{"formula": "rocksalt NaF", "expt.": "volume 12.49 Å³/atom (341 K, diffraction)", "xc": "vdW-DF-cx", "mean atomic volume [Å^3/atom]": 13.0}